First-principles data

Crystal & Symmetry & System & Method & Remark & Result & expt. \\
\hline
HgO & P3221 & +3% biaxial strain in the (11-20) plane & rVV10 & - & volume 17.7 Å³/atom & unstrained HgO (Imm2): volume 16.13 Å³/atom (diffraction) \\
MgGaPO & Pca2$_{1}$ & - & MACE-MPA-0 (machine-learned potential) & - & energy of formation -1.39 eV/atom & - \\
LuZnPO & R$\bar{3}$m & - & DFT-PBEsol & - & elastic Debye temperature 377.6 K & - \\
CoNiGeSi & Pmc21 & on the lattice of PdNiGeSi & r2SCAN+rVV10 & - & density of states within about 0.2 eV of the Fermi level 0.354 states/eV per atom & - \\
VNbCSn & P$\bar{6}$m2 & - & DFT-PBEsol & - & bulk modulus 173 GPa & - \\
ScFeB$_{2}$O$_{6}$ & R$\bar{3}$ & - & DFT (r2SCAN) & not the ground state; without LO-TO splitting & top optical phonon 1226 cm-1 & - \\
TiCuPtAl & F$\bar{4}$3m & - & PET-OMat-S (machine-learned potential) & without LO-TO splitting & top optical phonon 274 cm-1 & - \\
L12 TiAl3 & Pm-3m & - & SevenNet-0 (machine-learned potential) & - & volume 15.8 Å³/atom & - \\
TlGaCl$_{6}$ & R$\bar{3}$ & - & TM & - & energy of formation -0.94 eV/atom & - \\
Ga$_{6}$Se$_{5}$S & P3m1 & +2.4% uniaxial strain along [1-100], other dimensions held & rVV10 & without LO-TO splitting & top optical phonon 296 cm-1 & - \\
InGa3SbAs3 & Amm2 & - & DFT (r2SCAN) & - & density 5.430 g/cm³; mean distance to the nearest neighbour 2.496 Å; lattice constant a 4.162 Å; lattice constant b 8.341 Å; lattice constant c 11.81 Å; mean distance from the Sb site to its 4 nearest neighbours 2.632 Å & - \\
HfNi$_{5}$Al$_{4}$ & P4/mmm & - & hybrid DFT (HSE06) & - & density of states within about 0.2 eV of the Fermi level 0.413 states/eV per atom & - \\
BaZnSi & P63/mmc & - & MS-PBEl & - & volume 27.2 Å³/atom & volume 26.90 Å³/atom (diffraction) \\
PdAuAgCu & I$\bar{4}$m2 & - & PET-OMat-S (machine-learned potential) & without LO-TO splitting & top optical phonon 190 cm-1 & - \\
Sr2Mg2SiGe & Pmc21 & - & DFT-PBEsol & - & bulk modulus 45 GPa & - \\
MgZn3Se4 & P-43m & - & PET-MAD-S 1.6 (machine-learned potential) & - & bulk modulus 57 GPa & - \\
Al$_{6}$PAs$_{5}$ & P$\bar{4}$m2 & - & PET-OMat-S (machine-learned potential) & - & energy of formation -0.50 eV/atom & - \\
Ag$_{2}$Cu$_{2}$Al$_{5}$In$_{3}$ & Fmm2 & - & HISS & - & density of states within about 0.4 eV of the Fermi level 0.253 states/eV per atom; highest zone-centre vibration of the computed cell 273.9 cm⁻¹; energy of mixing from AgCuIn4 and AgCuAl4 in the P4/mmm structure 54.42 meV/atom & - \\
cobalt arsenide sulfide & Pmn2$_{1}$ & +2.4% shear strain between [010] and [001] & DFT (r2SCAN) & - & lowest optical phonon at the zone centre (negative if imaginary) 161.4 cm⁻¹ & - \\
SrPtGa$_{3}$ & I4mm & - & HSE12s & - & computed band gap 0.00 eV & - \\
VTaC & P2$_{1}$/m & - & DFT-PBEsol & - & density of states within about 0.2 eV of the Fermi level 0.416 states/eV per atom; shear modulus (Hill average) 122.5 GPa; Young's modulus (Hill average) 314.4 GPa; Drude plasma energy (mean over directions) 2.735 eV; resistivity times mean free path, ρλ (mean over directions) 23.52 10⁻¹⁶ Ω m²; Poisson's ratio (Hill average) 0.283 & - \\
CdZrZn$_{2}$ & P4/mmm & - & DFT (r2SCAN) & without LO-TO splitting & top optical phonon 190 cm-1 & - \\
Nb$_{4}$W$_{3}$Al & Pmmm & - & DFT (r2SCAN) & - & electron-phonon coupling constant λ 0.290; electrons' mean free path at 300 K 9.298 nm & - \\
CdZnS$_{2}$ & I$\bar{4}$2d & on the lattice of MgZnS2 & DFT (r2SCAN) & - & mean distance to the nearest neighbour 2.348 Å; mean distance from the Cd site to its 4 nearest neighbours 2.496 Å & - \\